Simulation summary

orthorhombic YAgSe2 (Pmm2) was studied in SevenNet-l3i5 (machine-learned potential) (remark: without LO-TO splitting), where its highest zone-center phonon equals 181 cm⁻¹.
Within GFN1-xTB (tight binding), SiGe (P3m1) (+4.5% biaxial strain in the (0001) plane) (remark: without LO-TO splitting) is found to have a highest zone-center phonon of 316 cm⁻¹. Experimentally, Si0.5Ge0.5 (diamond-type random alloy, Fd-3m) has a highest zone-centre phonon of 490 cm⁻¹ (film, 300 K, Raman scattering).
Within DFT-HSE06, BeZn3Se2STe (Cm) (remark: without LO-TO splitting) is found to have a highest zone-center phonon of 477 cm⁻¹.
Within DFT-PBEsol, rhombohedral Ba2BiTaO6 (remark: without LO-TO splitting) is found to have a highest zone-center phonon of 761 cm⁻¹.
Within SevenNet-0+D3(BJ) (machine-learned potential), monoclinic ScGaO3 (C2/m) (remark: without LO-TO splitting) is found to have a highest zone-center phonon of 684 cm⁻¹.
tetragonal ZnHfN2 (I4_1/amd) was studied in DFT-PBEsol (remark: without LO-TO splitting), where its highest zone-center phonon equals 574 cm⁻¹.
cubic MgRh2In (Fm-3m) was studied in DFT-r2SCAN (remark: without LO-TO splitting), where its highest zone-center phonon equals 283 cm⁻¹.
Within DFT-r2SCAN, CuAl2Se3I (Cm) (remark: without LO-TO splitting) is found to have a highest zone-center phonon of 386 cm⁻¹.
Within PET-OMat-S (machine-learned potential), kesterite Ag2ZnSiS4 (remark: without LO-TO splitting) is found to have a highest zone-center phonon of 470 cm⁻¹.
orthorhombic Zr2CdN (Cmcm) was studied in PET-OMat-S (machine-learned potential) (remark: without LO-TO splitting), where its highest zone-center phonon equals 515 cm⁻¹.
triclinic Ba2Te2SeS (P1) (ε_biax = -2.4% in the (001) plane) was studied in DFT-PBEsol (remark: without LO-TO splitting), where its highest zone-center phonon equals 208 cm⁻¹.
Within DFT-PBEsol, orthorhombic Ca3YLu2Ni6 (Cmmm) (fixed Ca3YLu2Rh6 cell) (remark: without LO-TO splitting) is found to have a highest zone-center phonon of 206 cm⁻¹.
orthorhombic MgCdZn2O4 (Cmmm) (+2.25% shear deformation between [010] and [001]) was studied in SevenNet-0 (machine-learned potential) (remark: without LO-TO splitting), where its highest zone-center phonon equals 527 cm⁻¹.
rhombohedral InAl4P4Sb (R3m) was studied in DFT-r2SCAN (remark: without LO-TO splitting), where its highest zone-center phonon equals 465 cm⁻¹.
Within DFT-PBEsol, orthorhombic MoW2N6 (C222) (at a pressure of 1.5 GPa) (remark: without LO-TO splitting) is found to have a highest zone-center phonon of 1188 cm⁻¹.
Within DFT-PBEsol, alpha-copper gallium oxide (remark: without LO-TO splitting) is found to have a highest zone-center phonon of 705 cm⁻¹. Measurements on it find a highest zone-centre phonon of 729 cm⁻¹ (rhombohedral delafossite, Raman spectroscopy).
LiSrP (P-6m2) was studied in CHGNet 0.3.0 (machine-learned potential) (remark: without LO-TO splitting), where its highest zone-center phonon equals 334 cm⁻¹.
tetragonal W3Fe5 (P4/mmm) was studied in MACE-MPA-0 (machine-learned potential) (remark: without LO-TO splitting), where its highest zone-center phonon equals 205 cm⁻¹.
Tl3In2Cl2Br3 (Cm) (-1.2% biaxial strain in the (001) plane) was studied in CHGNet 0.3.0 (machine-learned potential) (remark: without LO-TO splitting), where its highest zone-center phonon equals 111 cm⁻¹.
Within DFT-HSE06, cubic Nb3AlC (Pm-3m) (remark: without LO-TO splitting) is found to have a highest zone-center phonon of 699 cm⁻¹.
Within DFT-PBEsol, rhombohedral Co3PtGeSi3 (R3) (remark: without LO-TO splitting) is found to have a highest zone-center phonon of 389 cm⁻¹.
Within DFT-r2SCAN, rhombohedral SnB2TiS6 (R-3) (under biaxial strain of +1% in the (0001) plane, other dimensions fixed) (remark: without LO-TO splitting) is found to have a highest zone-center phonon of 799 cm⁻¹.
tetragonal CsKH2Br4 (I422) (fixed CsKH2Cl4 cell) was studied in DFT (LDA) (remark: without LO-TO splitting), where its highest zone-center phonon equals 1296 cm⁻¹.
Within SevenNet-l3i5 (machine-learned potential), monoclinic Sc3Se2Te2 (C2/m) (remark: without LO-TO splitting) is found to have a highest zone-center phonon of 220 cm⁻¹.